{"formula": "AlB2-type ThAl2", "xc": "SevenNet-l3i5 (machine-learned potential)", "volume [Å³/atom]": 23, "observed": "volume = 23.13 Å³/atom (diffraction)"}
{"formula": "PtFeNi6", "sg": "Fm-3m", "xc": "PET-OMat-S (machine-learned potential)", "formation energy [eV/atom]": -0.1}